First-principles data

## InZn₂Rh₄Mg (P4/mmm), point defect Au_{Mg}, 1 in every 4 substituted
HSE06 results
substitution energy E_sub: 2.00 eV

## In6NPAs4 (Pm), neutral Cu interstitial, 24-atom cell
HSE06 results
calculated ε(lowest unoccupied) − ε(highest occupied): 0.000 eV

## NiSeO₃ (100) (Pnma), 8.8 Å thick
HISS results
remark: not the ground state
EA: 3.83 eV

## VW₃S₄Se₄ (Cm), point defect S_{Se}⁰ (site 4 of 4), 24 atoms per supercell
HSE06+D3(BJ) results
remark: doubtful: the cells may be in different spin or electronic states, so their differences needn't come from the stated change
mean density of states in a window of roughly ±0.4 eV centred on E_F: 0.171 states/eV per atom

## Si₅C₃ (P3m1)
HSE03 results
mean density of states in a window of roughly ±0.2 eV centred on E_F: 0.152 states/eV per atom

## NiSc₅Mg₄ (101) (P4/mmm), 12.6 Å thick
PBEsol results
electron work function: 3.40 eV

## Tl₂Na₃Br₅ (100) (C2/m), 18.9 Å thick
r2SCAN+SOC results
remark: doubtful: it includes the strain energy of another functional's geometry
E_surf: 0.22 J m-2

## CuPtRhNb (I-4m2)
PET-MAD-S 1.6 (machine-learned potential) results
elastic tensor component C44: 97.19 GPa
Poisson's ratio ν_H in the Hill approximation: 0.328
longitudinal acoustic velocity (polycrystalline average): 5.022 km/s
transverse acoustic velocity v_T in polycrystalline form: 2.539 km/s
Debye temperature (elastic): 347.4 K

## Li2OsCl6 (R-3), sheet, 2 layers
HSE06 results
remark: doubtful
calculated band gap: 1.34 eV

## Ir₂MnV (P4/mmm), point defect Va_{Mn}⁰, 32 atoms per supercell
r2SCAN+rVV10 results
remark: doubtful: the cell, or its vacuum, may be too small for this result
largest on-site spin moment: 3.444 μ_B

## ordered In₀.₅Al₀.₅Se (P-1)
vdW-DF3-opt1 results
remark: doubtful: it includes the strain energy of another functional's geometry
ΔE_f: -0.67 eV atom⁻¹

## LaI3 (Cmcm), sheet, 1 layer
HISS results
calculated band gap: 3.37 eV
experimental value: bulk LaI3 (Cmcm): band gap 3.3 eV

## HfIn₂O₅, (001) surface slab, ~11 Å thick, indexed on the ordered crystal's axes, outermost In replaced by V
PBEsol results
electron work function: 3.87 eV

## AlZn₃Sc₄ (R-3m), point defect v_{Sc}⁰ (14-fold site), 32 atoms per supercell
PBEsol results
mean density of states in a window of roughly ±0.4 eV centred on E_F: 0.785 states/eV per atom

## CuNiS₄, point defect P_{S} (site 2 of 2) in a sheet, 1 in every 24 substituted
HSE12 results
electron work function: 5.36 eV

## Ga₅CuTi₄ (110) (P4/m), 13.1 Å thick
r²SCAN results
electron work function: 3.60 eV